1. BaAg2SnS4 (I222), -3.6% uniaxial strain along [010]: HSE06 theoretical lowest direct bandgap 2.156 eV, strain energy per atom 2.395 meV/atom, uniaxial tensile stress (negative in compression) -0.830 GPa
2. Sc4GaC2Sb (P-6m2): r2SCAN+D3(BJ)-ATM+SOC (remark: doubtful: it includes the strain energy of another functional's geometry) enthalpy of formation -0.81 eV/atom
3. NaIn2I2Cl (C2/c): r2SCAN enthalpy of formation -1.08 eV/atom
4. Sc3Zr2TiCo6 (Cmmm): r2SCAN (remark: doubtful) largest Ti–ligand distance in the first coordination shell 2.673 Å
5. Mg2Cu3Sb (R-3m): HSE06 cell volume per atom 16.8 Å^3/atom
6. C2Si3 (Cm): HSE06 average DOS within approximately ±0.4 eV of the Fermi level 0.161 states/eV per atom
7. Ti3Pt4 (I4/mmm), -1.6% uniaxial strain parallel to [100]: MEAM (force field) (remark: without LO-TO splitting) highest phonon wavenumber at q = 0 (without LO–TO splitting) 316 1/cm
8. Sc2SnP (R-3m): SevenNet-0 (machine-learned potential) lowest ω_opt(Γ) (< 0 if imaginary) 96.35 1/cm
9. NbAu (P4/nmm): MS2 enthalpy of formation -0.14 eV/atom
10. GaIn4N5 (I4/m): r2SCAN theoretical energy gap 0.60 eV [experiment: Ga0.2In0.8N (alloy, P63mc): band gap 0.98 eV (film, 10 K, photoluminescence)]
11. Ti2PtIn (P4/mmm): PBEsol density 10.19 g/cm^3, average nearest-neighbor distance ⟨dNN⟩ 2.820 Å, unit-cell parameter a 3.988 Å, cell length c 4.155 Å, average of the 12 shortest interatomic distances from the Pt site 2.860 Å
12. Ce2TiAlO6 (R-3): r2SCAN cell volume per atom 11.5 Å^3/atom
13. Ti2PtLiIn2 (P-6m2): PBEsol cell volume per atom 17.0 Å^3/atom
14. Na3SbS2Se2 (Fmm2): PET-OMAD-S (machine-learned potential) bulk modulus B0 22 GPa
15. ZrNbCO (P4/mmm): PBEsol average DOS within approximately ±0.2 eV of the Fermi level 0.384 states/eV per atom, Fermi-surface average of vF 7.522 10⁵ m/s, Voigt–Reuss–Hill shear modulus 137.8 GPa, polycrystalline Young's modulus (Hill) 353.1 GPa, C11 482.8 GPa, C12 274.1 GPa
16. AuCuAl2Se4 (I-4): CAM-B3LYP theoretical lowest direct bandgap 4.436 eV
17. BaZn2P2 (Fmmm): PBEsol cell volume per atom 19.7 Å^3/atom [experiment: BaZn2P2 (I4/mmm): volume 21.37 Å³/atom (diffraction)]
18. Mg4RhCu (I422), +2.25% [110]/[001] shear strain: HSE06 theoretical energy gap 0.00 eV
19. HgSe (Pnma), -1.5% biaxial strain parallel to (100): r2SCAN+D3(BJ) lowest ω_opt(Γ) (< 0 if imaginary) 16.48 1/cm
20. InGa2N3 (P3m1), -1.2% biaxial strain in the (0001) plane: r2SCAN theoretical energy gap 0.78 eV
21. AuCu2PSe4 (I-42m): r2SCAN+D4+SOC cell volume per atom 21.3 Å^3/atom
22. ZnAg (P-3m1): HSE06 (remark: doubtful: it includes the strain energy of another functional's geometry) enthalpy of formation -0.02 eV/atom [experiment: ZnAg (phase not stated): formation enthalpy -14.2 kJ/mol (298 K)]
23. V2Ir3Al (P4/mmm): TM (remark: doubtful: the cell isn't fully relaxed) enthalpy of formation -0.64 eV/atom
24. ZrTiW (Imma): EAM (force field) (remark: doubtful: it relaxed to a cell whose proportions differ from the given one's by over 8%) cell volume per atom 19.0 Å^3/atom
25. Hf2SnGeO8 (Cmmm): LDA (remark: doubtful: it includes the strain energy of another functional's geometry) enthalpy of formation -2.89 eV/atom
26. YScAg4 (C2/m): HSE06 bulk modulus B0 82 GPa
27. SrCd2Sn2 (I4/mmm): HSE06 theoretical energy gap 0.00 eV
28. FePdRhGe (F-43m): HSE06 (remark: doubtful: the run may have ended in a false, metastable or unconverged electronic or spin state; without LO-TO splitting) highest phonon wavenumber at q = 0 (without LO–TO splitting) 219 1/cm
29. RbKNb2O6 (R3m): PBEsol (remark: doubtful) direction-averaged hole mass mh (harmonic mean) 1.632 m0
30. Au2CdSiSe3Te (Cm): HSE06 cell volume per atom 26.9 Å^3/atom
31. ScZrAl (I4mm): HSE06 cell volume per atom 21.0 Å^3/atom
32. Rb2TeBr4I2 (I4/m): HSE06 electron band mass 0.57 m0